Computed values

YGaF₆ (space group R-3, No. 148)
functional: hybrid DFT (HSE06)
computed minimum direct band gap: 9.226 eV

AlBP₂ (space group P-4m2, No. 115), uniaxial [110] strain of -1.5%, laterally clamped
functional: hybrid DFT (HSE06)
computed minimum direct band gap: 1.497 eV

ordered Cd₀.₅Zn₀.₅S (space group P-4m2, No. 115), [001] axis strained uniaxially by +0.8%
functional: GLLB-SC
computed minimum direct band gap: 2.695 eV

KLaSnF₆ (space group P3, No. 143)
functional: RS-DDH
computed minimum direct band gap: 6.664 eV

MgPtO₃ (space group Cmcm, No. 63)
functional: DFT (r2SCAN)
computed minimum direct band gap: 2.279 eV

barium gallate (space group P2₁, No. 4)
functional: DD-r²SCANH
computed minimum direct band gap: 6.512 eV

Cs2LiInF6 (space group P-3m1), +1.5% shear strain between [11-20] and [0001]
functional: hybrid DFT (HSE06)
computed minimum direct band gap: 7.722 eV
energy relative to the unstrained structure: 0.042 meV atom⁻¹
shear component of the stress tensor: 0.048 GPa

fluorite ceria, uniaxial [110] strain of +2.4%, laterally clamped
functional: hybrid DFT (HSE06)
computed minimum direct band gap: 3.521 eV
experiment: unstrained CeO2 (fluorite, Fm-3m): smallest direct gap = 3.37 eV (powder, diffuse reflectance)

In3AlP2As2 (space group Cmm2)
functional: r²SCANh
computed minimum direct band gap: 1.550 eV

HfSnO₄ (space group Cmmm, No. 65), -4.5% (001) biaxial strain, out-of-plane dimension fixed
functional: DD-r²SCANH
computed minimum direct band gap: 5.846 eV

alpha-B (space group R-3m), -0.75% uniaxial strain along [11-20]
functional: DFT (PBEsol)
computed minimum direct band gap: 1.618 eV
experiment: B (amorphous): smallest direct gap = 1.38 eV (film, from spectral dependence of imaginary permittivity, optical constants)

CsZn₂BO₃Cl₂ (space group R32, No. 155), under biaxial strain of -0.5% in the (0001) plane
functional: RS-DDH
computed minimum direct band gap: 8.097 eV

loellingite iron diarsenide, under an applied pressure of 8 GPa
functional: WC
computed minimum direct band gap: 0.520 eV

chalcopyrite copper aluminum disulfide, [001] axis strained uniaxially by +3%
functional: hybrid DFT (HSE06)
computed minimum direct band gap: 3.146 eV
experiment: unstrained CuAlS2 (chalcopyrite, I-42d): band gap = 3.49 eV (direct)

NaAgCdGeSe₄ (space group I-4, No. 82), [100] axis strained uniaxially by +0.5%
functional: TASK
computed minimum direct band gap: 2.091 eV

tellurium trioxide (space group P6₃22, No. 182)
functional: hybrid DFT (HSE06)
computed minimum direct band gap: 2.085 eV

Sr₂CdO₃ (space group Imm2, No. 44), under biaxial strain of +2.4% in the (001) plane
functional: DFT (r2SCAN)
computed minimum direct band gap: 2.005 eV

TlCu₃O₂ (space group P-3m1, No. 164)
functional: hybrid DFT (HSE06)
remark: doubtful: two programs disagree under PBEsol
computed minimum direct band gap: 2.071 eV

CIN (space group R3m, No. 160), under an applied pressure of 2 GPa
functional: rVV10
computed minimum direct band gap: 3.963 eV

Ba2H2O2ClBr (space group P3m1)
functional: hybrid DFT (HSE06)
computed minimum direct band gap: 5.848 eV

Cu2InScO4 (space group C2/m), on the lattice of Cu2InAlO4
functional: LC-ωPBE+SOC
computed minimum direct band gap: 8.596 eV

Cs₂HfCl₄Br₂ (space group C2/m, No. 12), under biaxial strain of +1% in the (100) plane
functional: hybrid DFT (HSE06)
computed minimum direct band gap: 5.011 eV

Rb₂Na₂HgAs₂ (space group R-3m, No. 166), lattice fixed to that of K₂Na₂HgAs₂
functional: DFT-LDA
computed minimum direct band gap: 0.868 eV

CaAl2Si2-type BaCd₂As₂, under an applied pressure of 0.5 GPa
functional: hybrid DFT (HSE06)
computed minimum direct band gap: 0.983 eV
experiment: BaCd2As2 (P-3m1) at ambient pressure: band gap = 0.73 eV (powder, photoluminescence)